DFT results

formula  space group  system  experimental value  method  computed band gap [eV]
monoclinic Hf2SSe3  No. 6  two-dimensional (2D) nanosheet, 2L  bulk Hf2SSe3 (alloy, P-3m1): band gap 1.35 eV (300 K, optical absorption edge)  LDA (VWN)  0.45